Simulation summary

At the DFT-HSE06 level, a neutral vacancy on the Fe sublattice (VFe) in Ta2FeB2 (space group P4/mbm) (30-atom supercell, elemental reference states) (remark: doubtful: it includes the strain energy of another functional's geometry) shows a defect formation energy of 2.19 eV.

At the DFT-PBEsol level, a neutral vacancy on the Sb sublattice (VSb) (2-fold site) in CsRbSb2S4 (space group C2) (32 atoms per supercell) shows a calculated widest gap near the Fermi level of 1.166 eV and a calculated gap between filled and empty levels of 0.000 eV.

According to DFT-PBEsol, Hf substituting for Ti in TiMoCu (space group P4/nmm) (1 in 8) has a substitution energy of 0.16 eV.

At the MS0 level, the neutral La self-interstitial (La_i) in lanthanum titanium trioxide (space group P-1) (30-atom supercell, elemental reference states) (remark: doubtful: it includes the strain energy of another functional's geometry) shows a defect formation energy of 1.31 eV.

According to r2SCAN+rVV10, a neutral vacancy on the Si sublattice (VSi) (5-fold site) in La2Ni4GeSi3 (space group P-4m2) (30 atoms per supercell) has a density of states within about 0.4 eV of the Fermi level of 0.563 states/eV per atom.

At the r2SCAN+SOC level, a (10-10)-oriented Y3Au5 surface (space group P-62m) (6.3 Å thick) shows a density of states within about 0.2 eV of the Fermi level of 0.646 states/eV per atom.

In the lab, undoped Ga2S3 (monoclinic, Cc) shows a band gap of 3.05 eV (single crystal, 300 K, thermoreflectance). According to DSH, Re incorporated on the Ga sublattice (ReGa) (site 2 of 2) in monoclinic gallium(III) sulfide (1 out of 12) has a calculated widest gap near the Fermi level of 2.362 eV and a calculated gap between filled and empty levels of 2.362 eV.

At the optB86b-vdW level, HfSnS3Te (space group Cm) shows a density of states within about 0.4 eV of the Fermi level of 0.118 states/eV per atom.

According to DFT-r2SCAN, CaCu2S2 (space group P-3m1) has a volume of 17.1 Å³ per atom.

According to DFT-HSE06, La2InGe2 (space group P4/mbm) has a volume of 26.3 Å³ per atom.

According to DFT-HSE06, La2FeMoCu2Al10 (space group C2) (remark: doubtful: it includes the strain energy of another functional's geometry) has an energy of mixing from LaFeCuAl5 and LaMoCuAl5 in the Imm2 structure of -42.38 meV/atom.

At the HISS level, a neutral Hf-on-Sn antisite in HfSn2GeO8 (space group Cmmm) (24-atom cell) shows a calculated widest gap near the Fermi level of 5.073 eV and a calculated gap between filled and empty levels of 5.073 eV.

According to DFT-r2SCAN, In3NP2 (space group Cmc2_1) has a volume of 21.9 Å³ per atom.

According to DFT (LDA), a (110)-oriented Sc2RuNi surface (space group P4/mmm) (6.7 Å thick) has a density of states within about 0.2 eV of the Fermi level of 0.907 states/eV per atom.

According to DFT-PBEsol, a (010)-oriented MgCd4SeTe4 surface (space group Cm) (6.8 Å thick) has a surface energy of 0.32 J/m².

According to DFT-PBEsol, a (10-10)-oriented NaLiTa2S4 surface (space group P-3m1) (11.6 Å thick) has a calculated band gap of 0.00 eV.

At the DFT-r2SCAN level, a (001)-oriented Ba4InO surface (space group I4_1/a) (13.5 Å thick) shows a surface energy of 0.36 J/m².

At the DFT-r2SCAN level, a (100)-oriented BaAg2SiSe2Te2 surface (space group C2) (14.7 Å thick) shows a surface energy of 0.23 J/m².

At the MACE-MPA-0 (machine-learned potential) level, Ni incorporated on the Au sublattice (NiAu) (site 3 of 4) in Au9CuIn2 (space group P4/mmm) (1 out of 18) shows a substitution energy of 0.24 eV.

According to DFT-PBEsol, F incorporated on the O sublattice (FO) (site 3 of 4) in lithium tetraborate (space group I4_1cd) (1 out of 28) has a net spin moment of the cell of 1 μB and a largest spin moment on one atom of 0.142 μB.

According to DFT-r2SCAN, a (110)-oriented LiNi2Si surface (space group Fm-3m) (9.7 Å thick) has a mean distance to the nearest neighbour of 2.337 Å, a distance between the film's outermost nuclei of 9.074 Å and a shortest distance between two atoms of 2.267 Å.

According to MS-B86bl, a (110)-oriented Rb2AgRhCl6 surface (space group Fm-3m) (14.0 Å thick) has an electron affinity of 5.20 eV.

According to r2SCAN+SOC, a (10-10)-oriented Ca2Pd4InSn surface (space group P-3m1) (7.9 Å thick) has a work function of 3.44 eV.

At the HSE12s level, Ni5S5O3 (space group Cm) shows a calculated band gap of 0.00 eV.

According to DFT-r2SCAN, Mg incorporated on the W sublattice (MgW) in scheelite-type calcium tungstate (1 out of 8) has a calculated gap between filled and empty levels of 1.644 eV.

At the DFT-PBEsol level, Hf3Ti3Si4 (space group Amm2) shows a volume of 16.2 Å³ per atom.

According to LDA (VWN), a (010)-oriented Sc6Zn5Sn surface (space group Cmmm) (21.3 Å thick) has a density of states within about 0.2 eV of the Fermi level of 1.038 states/eV per atom.

At the r2SCAN+SOC level, the neutral N self-interstitial (N_i) in BaCaIr2N2 (space group P-4m2) (24 atoms per supercell) (remark: doubtful) shows a density of states within about 0.4 eV of the Fermi level of 0.337 states/eV per atom.

According to DFT-PBEsol, double perovskite La2NiPtO6 has a calculated widest gap near the Fermi level of 0.660 eV and a calculated gap between filled and empty levels of 0.660 eV.

According to DFT-r2SCAN, a (001)-oriented SrRuPb2O6 surface (space group P2_1/c) (12.4 Å thick) has a calculated band gap of 0.00 eV.

According to B1WC, a neutral Ca-on-Sr antisite defect (CaSr) in SrCaSi (space group P31m) (27 atoms per supercell) (remark: doubtful) has a calculated widest gap near the Fermi level of 0.358 eV and a calculated gap between filled and empty levels of 0.358 eV.

According to DFT-r2SCAN, a neutral vacancy on the Fe sublattice (VFe) (site 4 of 6) in Fe13Ga9 (space group C2/m) (44 atoms per supercell) has a mean outward shift of the defect site's first shell of neighbours of 0.009 Å and a largest shift of a host atom of 0.446 Å.